DFT results

At the HSEsol level, the (11-20) surface of CuYOS (R3m) (9.5 Å film) shows a computed lowest direct band-gap energy E$_{dir}$ of 2.743 eV.
At the DFT-LDA level, a sheet of r-BN (4 monolayers) shows a computed lowest direct band-gap energy E$_{dir}$ of 4.112 eV. When BN (hexagonal (layered), P63/mmc) is measured, the smallest direct gap is 6.42 eV (film, 300 K, photocurrent excitation spectroscopy).
According to r²SCAN, tetragonal ordered Sn$_{0.5}$Si$_{0.5}$O$_{2}$ (I4$_{1}$/amd) has a computed lowest direct band-gap energy E$_{dir}$ of 2.663 eV.
At the r²SCAN level, a (11$\bar{2}$0) slab of trigonal SnGeSi$_{4}$ (P3m1) (film thickness: 6.1 Å, termination: H) shows a computed lowest direct band-gap energy E$_{dir}$ of 1.682 eV.